Simulation summary

At the HISS level, Na2HgSiS4 [I-42m, tetragonal] (-1.5% uniaxial strain parallel to [110]) shows a calculated band gap E_g of 2.91 eV.
According to HSE06, chalcopyrite ZnSiP2 [I-42d] has a calculated band gap E_g of 2.01 eV. In experiments on ZnSiP2 (I-42d), the band gap is 2.07 eV (experimental pseudodirect gap quoted from Landolt-Börnstein).
At the HSE12 level, TiAgSn [P63/mmc] shows a calculated band gap E_g of 0.00 eV.
According to LDA, CdZn4S4Te [R3m, rhombohedral] (remark: doubtful: the gap is so narrow that the bands may be crossed or inverted) has a calculated band gap E_g of 0.04 eV.
At the MN15-L level, Cd4SSe3 [I-42m, tetragonal] shows a calculated band gap E_g of 1.28 eV.
According to HISS, Ru2Ni [P-3m1, trigonal] (under biaxial strain of +2.4% in the (0001) plane) has a calculated band gap E_g of 0.00 eV.
According to LDA (VWN), Ga2Te5 [I4/m, tetragonal] has a calculated band gap E_g of 0.92 eV. Measurements on Ga2Te5 (I4/m) find a smallest direct gap of 1.36 eV (film, optical absorption corrected for scattering).
At the PBEsol+SOC level, BaCaNi [P21/m, monoclinic] shows a calculated band gap E_g of 0.00 eV.
At the PBEsol level, MgYPdAg [F-43m] shows a calculated band gap E_g of 0.00 eV.
At the vdW-DF3-opt1 level, In5GaAsPSb4 [Cm, monoclinic] shows a calculated band gap E_g of 0.00 eV.
At the r²SCAN+rVV10 level, NaO3 [P21, monoclinic] (-0.5% uniaxial strain parallel to [001]) shows a calculated band gap E_g of 0.00 eV.
According to LDA, ScNbMoGa [Cmm2, orthorhombic] has a calculated band gap E_g of 0.00 eV.